First-principles data

Ni$_9$Al$_2$Sb (P4/mmm, #123)
functional: r²SCAN
maximum local spin magnetic moment μ$_{spin}$ within a sphere: 0.35 μB

Zr$_2$V$_3$Al (R$\bar{3}$m, #166)
functional: r²SCAN
maximum local spin magnetic moment μ$_{spin}$ within a sphere: 1.35 μB

La$_4$FeSb$_2$S$_{10}$ (Pbcm, #57)
functional: r²SCAN
maximum local spin magnetic moment μ$_{spin}$ within a sphere: 3.19 μB
energy difference E$_{non}$-AM − E$_{AM}$ between the most stable non-altermagnetic and altermagnetic orders: -15 meV per magnetic atom

FeAl (P4/mmm, #123)
functional: r²SCAN
maximum local spin magnetic moment μ$_{spin}$ within a sphere: 2.27 μB
measured: FeAl (Pm-3m): ordered moment 0 μB (for Fe)

FePt$_2$Au (R$\bar{3}$m, #166)
functional: r²SCAN
maximum local spin magnetic moment μ$_{spin}$ within a sphere: 3.30 μB

HgMnGa$_4$S$_8$ (P$\bar{4}$, #81)
functional: r²SCAN
maximum local spin magnetic moment μ$_{spin}$ within a sphere: 4.24 μB

Sr2FeCuSn4 (Amm2)
functional: r²SCAN
maximum local spin magnetic moment μ$_{spin}$ within a sphere: 2.78 μB

Ti$_6$FeCo (Amm2, #38)
functional: r²SCAN
maximum local spin magnetic moment μ$_{spin}$ within a sphere: 1.34 μB

NbFeSi$_2$ (Pbam, #55)
functional: r²SCAN
maximum local spin magnetic moment μ$_{spin}$ within a sphere: 1.41 μB
energy difference E$_{non}$-AM − E$_{AM}$ between the most stable non-altermagnetic and altermagnetic orders: -6.5 meV per magnetic atom

MnGaNbO$_6$ (P4$_2$nm, #102)
functional: r2SCAN+U
maximum local spin magnetic moment μ$_{spin}$ within a sphere: 2.61 μB
energy difference E$_{non}$-AM − E$_{AM}$ between the most stable non-altermagnetic and altermagnetic orders: -7.2 meV per magnetic atom

Na3Li3CoCl8 (R-3m)
functional: r2SCAN+U
maximum local spin magnetic moment μ$_{spin}$ within a sphere: 2.69 μB

Rb$_3$KNp$_2$Te$_6$ (C2/m, #12)
functional: r2SCAN+rVV10
maximum local spin magnetic moment μ$_{spin}$ within a sphere: 3.27 μB